Simulation summary

triclinic Ag4Zn2Si2Se5S3 [No. 1] by r²SCAN => formation energy -0.5 eV/atom
cubic NbMn4In [No. 216] by HSE => formation energy 0.1 eV/atom
Ba2Ag [I4/mmm] by DFT-LDA (remark: doubtful: it includes the strain energy of another functional's geometry) => formation energy -0.1 eV/atom
trigonal BaAl2C2 [No. 164] by DFT-LDA => formation energy 0.0 eV/atom
tetragonal TaNi2Al3 [No. 123] by GGA-PBEsol => formation energy -0.5 eV/atom
tetragonal Li2InBS4 [No. 82] by rSCAN (remark: doubtful: it includes the strain energy of another functional's geometry) => formation energy -1.0 eV/atom
monoclinic SOBr2 [No. 11] by HSE06+D3(BJ) => formation energy -0.6 eV/atom
tetragonal RuNiCuAl3 [No. 99] by GGA-PBEsol => formation energy -0.5 eV/atom
C16 Zr2Ni [No. 140] by HSE => formation energy -0.3 eV/atom; vs observed: formation enthalpy -93.61 kJ/mol (298 K, direct synthesis calorimetry)
CaSnSeO6 [P312] by GGA-PBEsol => formation energy -1.6 eV/atom
rhombohedral KAlSe2 [No. 166] by r²SCAN => formation energy -1.2 eV/atom
tetragonal BaAgAl6 [No. 123] by r2SCAN-L => formation energy -0.2 eV/atom
rhombohedral In4BAs3Sb2 [No. 160] by r²SCAN => formation energy 0.0 eV/atom
tetragonal Cs4TlF5 [No. 79] by PET-MAD-S 1.6 (machine-learned potential) => formation energy -2.7 eV/atom
monoclinic C2H3CuClN [No. 11] by HSE06+D3(BJ) => formation energy -0.1 eV/atom
hexagonal Pt2Si3 [No. 194] by GGA-PBEsol => formation energy -0.6 eV/atom
rhombohedral Zn2InGa3O8 [No. 166] by SevenNet-0 (machine-learned potential) => formation energy -1.7 eV/atom
CsNaH2I4 [I422] by r²SCAN => formation energy -0.9 eV/atom
hexagonal Zr4SiC2P [No. 187] by GGA-PBEsol => formation energy -1.0 eV/atom
YScC [P2/m] by SCAN (remark: doubtful: it includes the strain energy of another functional's geometry) => formation energy -0.5 eV/atom
Y4AuZn2Al [R-3m] by HSE (remark: doubtful: it includes the strain energy of another functional's geometry) => formation energy -0.6 eV/atom
monoclinic KRbBi2S4 [No. 5] by HSE => formation energy -0.8 eV/atom
cubic CrMnCoSi [No. 216] by GGA-PBEsol (remark: doubtful) => formation energy -0.4 eV/atom
In2Sb2S3Te3 [R-3m] by HSE06+D3(BJ) => formation energy -0.4 eV/atom